SnSiGe2 in P3m1, P3m1 order with 25% unlike pairs | PET-OMat-S (machine-learned potential) | V/N: 26.0 A^3/atom
Hf$_2$GeSiO$_8$ in I$\bar{4}$, #82, biaxially strained by +1% in the (100) plane | MACE-MPA-0 (machine-learned potential) | V/N: 10.4 A^3/atom
Cu$_2$Co$_2$AsSb in P4mm, #99, +0.75% uniaxial strain parallel to [110] | PBE | V/N: 14.6 A^3/atom
Zr$_2$GeSiO$_8$ in I$\bar{4}$, #82, biaxially strained by +1.5% in the (110) plane | PBE | V/N: 10.6 A^3/atom
Sn$_2$GeSi in P$\bar{4}$m2, #115, at 1.5 gigapascals | r2SCAN+SOC | V/N: 27.4 A^3/atom
TaWO$_4$ in Pmmm, #47 | PBEsol | V/N: 11.4 A^3/atom
niobium (Nb), at 12 gigapascals | GFN1-xTB (tight binding) | V/N: 17.5 A^3/atom [lab value: Nb (Im-3m) at ambient pressure: volume = 18.07 Å³/atom (diffraction)]
2H-indium arsenide | MACE-MPA-0 (machine-learned potential) | V/N: 29.7 A^3/atom [lab value: InAs (F-43m): volume = 27.79 Å³/atom (diffraction)]
CuAu-ordered GaAlN$_2$ | PBE | V/N: 11.2 A^3/atom
bct Sn in I4/mmm | WC | V/N: 27.2 A^3/atom [lab value: volume = 29.51 Å³/atom (diffraction)]
zinc-blende aluminum phosphide, biaxially strained by +0.75% in the (001) plane | PET-OMAD-S (machine-learned potential) | V/N: 20.6 A^3/atom
hexagonal potassium bismuthide in P6$_3$/mmc, #194 | PET-OMAD-S+D3(BJ) (machine-learned potential) | V/N: 40.3 A^3/atom [lab value: volume = 45.17 Å³/atom (diffraction)]
CoV2Se4 in C2/m, +2% uniaxial strain along [100] | PBEsol | V/N: 16.3 A^3/atom
CsCl-type tin antimonide in Pm$\bar{3}$m, #221 | PBEsol | V/N: 26.2 A^3/atom [lab value: SnSb (Fm-3m): volume = 28.79 Å³/atom (diffraction)]
tin monosulfide (SnS) in Imm2, #44, biaxially strained by -1.2% in the (010) plane | rev-vdW-DF2 | V/N: 24.1 A^3/atom [lab value: unstrained SnS (Pnma): volume = 24.54 Å³/atom (diffraction)]
Sc$_2$AlN$_3$ in P$\bar{3}$m1, #164 | CHGNet 0.3.0+D3(BJ) (machine-learned potential) | V/N: 10.1 A^3/atom